Calculated properties

CGaTa2 MAX phase, +2% isotropic strain within the (0001) plane | DFT (r2SCAN) | mean atomic volume 14.5 Å³ per atom
Ru-Ir-Ni compound Ru3Ir2Ni2 (R-3m), -1% isotropic strain within the (10-10) plane | MACE-MPA-0 (machine-learned potential) | mean atomic volume 13.2 Å³ per atom
AuTlTe2 (I-42d) | PET-MAD-S 1.6 (machine-learned potential) | mean atomic volume 34.7 Å³ per atom
O3Sn2Te2Zn3 (P1) | r²SCAN+D3(BJ)-ATM | mean atomic volume 20.6 Å³ per atom
Sn2ZnCdTe4 (tin zinc cadmium telluride) (P3m1), +2% isotropic strain within the (0001) plane | rev-vdW-DF2 | mean atomic volume 36.1 Å³ per atom
Sc6Ru4FeCo (P4/mmm) | DFT (PBEsol) | mean atomic volume 15.6 Å³ per atom
Nb2C (P-3m1) | SevenNet-l3i5 (machine-learned potential) | mean atomic volume 14.3 Å³ per atom
BaIrAlO6 (barium iridium aluminum oxide) (P-31c) | DFT (r2SCAN) | mean atomic volume 14.2 Å³ per atom
FeCo2Ni (I4/mmm) | EAM (force field) | mean atomic volume 11.2 Å³ per atom
AsBiSb2Sc4 (P2/m) | PET-MAD-S 1.6 (machine-learned potential) | mean atomic volume 24.6 Å³ per atom
Sr-La compound Sr5La (P4/mmm) | PBEsol+D3(BJ) | mean atomic volume 45.3 Å³ per atom
STe2Zn3 (P1) | DFT (r2SCAN) | mean atomic volume 23.1 Å³ per atom
Ga6PAs5 (Cm), -2% biaxial strain in the (010) plane | GFN1-xTB (tight binding) | mean atomic volume 23.2 Å³ per atom
CSi5 (C222), +3% isotropic strain within the (010) plane | PET-OMat-S (machine-learned potential) | mean atomic volume 17.0 Å³ per atom
CaZrNb2O8 (calcium zirconium niobium oxide) (I-4m2) | rSCAN | mean atomic volume 13.8 Å³ per atom
Na2SSe (P6_3mc), +0.8% isotropic strain within the (10-10) plane | PET-OMat-S (machine-learned potential) | mean atomic volume 24.6 Å³ per atom
TaPtSe3Te (Cm), -2% biaxial strain in the (100) plane | r²SCAN+D3(BJ) | mean atomic volume 23.1 Å³ per atom
Y-Al-Co compound Y2AlCo3 (R-3m) | PET-OMat-S (machine-learned potential) | mean atomic volume 16.0 Å³ per atom
Ta2VO6 (P42/mnm) | DFT (PBEsol) (remark: not the ground state) | mean atomic volume 11.3 Å³ per atom; vs measured: volume = 11.05 Å³/atom (diffraction)
Pb3MoO6 (lead molybdenum oxide) (C2/m), -2% isotropic strain within the (001) plane | PET-MAD-S 1.6 (machine-learned potential) | mean atomic volume 15.3 Å³ per atom
UCuAs2 (uranium copper arsenide) (P4/nmm), +1.5% isotropic strain within the (001) plane | DFT (PBEsol) | mean atomic volume 18.0 Å³ per atom
RuAgCo2Al4 (I4/mmm) | BEEF-vdW | mean atomic volume 13.3 Å³ per atom
Cu-Zr compound CuZr (Cm), -4.5% axial strain in the [001] direction | MEAM (force field) | mean atomic volume 17.0 Å³ per atom
Hg3PbS2Se2 (Cmm2) | LAK (remark: doubtful: it relaxed to a cell whose proportions differ from the given one's by over 8%) | mean atomic volume 31.2 Å³ per atom